Calculated properties

At the optPBE-vdW level, NaZn2AlTe4 [I-42m] shows an electron band mass of 0.12 m0.
According to DFT (PBEsol), CsNO2 [C2] (remark: without LO-TO splitting) has a highest-frequency Γ mode without LO–TO splitting of 1324 cm^-1.
At the GW (G0W0@HSE06) level, chalcopyrite ZnSnAs2 [I-42d] (-0.5% biaxial strain in the (001) plane) shows a computed VBM–CBM gap of 0.8 eV. Experimentally, unstrained ZnSnAs2 (I-42d) has a band gap of 0.7 eV (polycrystal, thermal gap from Arrhenius slope of high-temperature conductivity).
According to hybrid DFT (HSE06), Ba2MgSi [Amm2] (on the lattice of Ba2AlSi) has a computed VBM–CBM gap of 0.0 eV.